## Sr2MgReS6 (#225), input structure in space group I4/mmm
GGA-PBEsol results
mean atomic volume: 21.4 Å³/atom

## Mo4GaSe8 (#216), -2.4% biaxial strain parallel to (110)
GGA-PBEsol results
density: 7.137 g/cm3
average nearest-neighbor distance ⟨dNN⟩: 2.425 Å
shortest Mo–X distance (X in the first shell): 2.444 Å
maximum distance from Mo to its first-shell neighbors: 2.962 Å
strain along the (110) plane normal: 2.335 %

## BaV3Mn4O12 (#1)
PBE+U results
magnetic moment per atom: 1.05 Bohr magnetons per atom

## CdZn3S4 (#156), +1.2% [1-100] uniaxial strain
GGA-PBEsol results
electron effective mass: 0.16 mₑ

## Mo4STe7 (#8), (001) biaxial strain, ε∥ = +2%, ε⊥ = 0
rev-vdW-DF2 results
remark: doubtful
strain energy: 5.353 meV/atom

## Ag6STeI2 (C2), -1.5% uniaxial strain along [001]
PBE0@PBE results
computed band-gap energy: 1.94 eV

## Ni3Sn4 (#12), +1.5% biaxial strain parallel to (001)
GGA-PBE results
cell length a: 12.49 Å
b-axis lattice constant: 4.163 Å
cell length c: 5.209 Å
density: 8.273 g/cm3
average nearest-neighbor distance ⟨dNN⟩: 2.619 Å
shortest Sn–X distance (X in the first shell): 2.578 Å
experimental value: Ni3Sn4 (C2/m): a = 12.214, b = 4.06, c = 5.219 Å (diffraction, on the paper's own axes); unstrained Ni3Sn4 (C2/m): density = 8.65 g/cm³ (298 K)

## SnGe3 (#164), +1.5% biaxial strain parallel to (0001)
GGA-PBE results
mean atomic volume: 27.8 Å³/atom

## příbramite (CuSbSe2) (Pnma), -3% biaxial strain in the (010) plane
HSE06+D3(BJ) results
computed min. direct gap: 1.175 eV

## W4Se5Te3 (#8)
SevenNet-0+D3(BJ) (machine-learned potential) results
remark: without LO-TO splitting
highest optical phonon frequency at Γ: 275 cm⁻¹

## Ru2Ge3 (#139)
MACE-MPA-0 (machine-learned potential) results
stiffness matrix element C11: 132.6 GPa
stiffness matrix element C12: 138.4 GPa
stiffness matrix element C13: 89.06 GPa
stiffness matrix element C33: 279.5 GPa
stiffness matrix element C44: 13.80 GPa

## YInN2 (#11)
PET-OMAD-S (machine-learned potential) results
mean atomic volume: 13.5 Å³/atom

## Ag2TaNbO6 (#146)
PBE+U results
mh* (harmonic average over directions): 1.821 mₑ

## rock-salt HfN (Fm-3m), at 5 GPa
GGA-PBE results
density of states N(E) averaged over approximately EF ± 0.2 eV: 0.307 states/eV per atom
Fermi-surface average of vF: 10.76 10⁵ m/s

## GeSiO4 (#5), +0.75% biaxial strain parallel to (001)
HSE06@PBE results
computed band-gap energy: 5.81 eV

## Hg2SSe (#156), -1% [0001] uniaxial strain
GGA-PBEsol results
strain averaged over the two transverse directions: 0.324 %

## 1T-hafnium diselenide
PBE+D3(BJ) results
cell length a: 3.713 Å
cell length c: 6.081 Å
density: 7.694 g/cm3
average nearest-neighbor distance ⟨dNN⟩: 2.666 Å
shortest Hf–X distance (X in the first shell): 2.666 Å
maximum distance from Hf to its first-shell neighbors: 2.666 Å
experimental value: a = 3.75 Å (hexagonal), density = 7.46 g/cm³

## ZrTiGe2 (#166), +0.8% [0001] uniaxial strain
LDA results
density of states N(E) averaged over approximately EF ± 0.2 eV: 0.291 states/eV per atom

## SrPbRu2O6 (#31)
GGA-PBE results
cell length a: 7.924 Å
b-axis lattice constant: 5.608 Å
cell length c: 5.639 Å
density: 7.859 g/cm3
average nearest-neighbor distance ⟨dNN⟩: 2.111 Å

## Ti2Ni (#227), under 4.5 GPa pressure
WC results
computed band-gap energy: 0.00 eV

## Hf2CAs (#166)
PET-OMAD-S (machine-learned potential) results
stiffness matrix element C44: 122.6 GPa
Hill-averaged Poisson ratio: 0.253
longitudinal sound speed in the polycrystalline material: 5.049 km s⁻¹
transverse elastic wave velocity in the polycrystal: 2.904 km s⁻¹
Debye temperature ΘD from the average sound velocity: 385.1 K

## TaWCo6 (#187), -2.4% biaxial strain parallel to (11-20)
GGA-PBEsol results
density of states N(E) averaged over approximately EF ± 0.2 eV: 0.899 states/eV per atom
strain energy: 25.07 meV/atom

## IrPt3Si4 (#6), constrained to the IrNi3Si4 lattice
r²SCAN results
density of states N(E) averaged over approximately EF ± 0.2 eV: 0.181 states/eV per atom

## Nb3VSe4Te4 (P3m1), +3% biaxial strain in the (10-10) plane
GGA-PBE results
remark: doubtful
density of states N(E) averaged over approximately EF ± 0.4 eV: 0.706 states/eV per atom
spin polarization ratio near the Fermi energy: -3.20 %

## Hg2AsCl (P3m1), on the lattice of Cd2AsCl
PBE+D3(BJ) results
density of states N(E) averaged over approximately EF ± 0.2 eV: 0.174 states/eV per atom

## Co20Ga3C6 (#225)
GGA-PBE results
cell length a: 10.36 Å

## Ga2PAs (#46)
LDA results
computed band-gap energy: 1.06 eV
experimental value: Ga2PAs (alloy, F-43m): band gap = 2.0 eV (300 K)

## Rb4TiPtCl12 (#164)
GGA-PBEsol results
E_form: -1.58 eV atom⁻¹

## Ge3SnZr2O9 (#65), under 12 GPa pressure
optB88-vdW results
remark: doubtful
mh* (harmonic average over directions): 1.475 mₑ

## HfZr2O6 (#164)
GGA-PBEsol results
mh* (harmonic average over directions): 0.703 mₑ

## Pt4SiGe3 (#6), under 6 GPa pressure
GGA-PBEsol results
cell length a: 5.650 Å
b-axis lattice constant: 3.641 Å
cell length c: 5.974 Å
density: 13.87 g/cm3
average nearest-neighbor distance ⟨dNN⟩: 2.453 Å
mean Pt-site bond distance (CN = 10): 2.690 Å

## MgZnSe2 (#8), +2.4% [001] uniaxial strain
PET-OMat-S (machine-learned potential) results
strain energy: 2.515 meV/atom
σ_uniaxial (tensile > 0): 1.345 GPa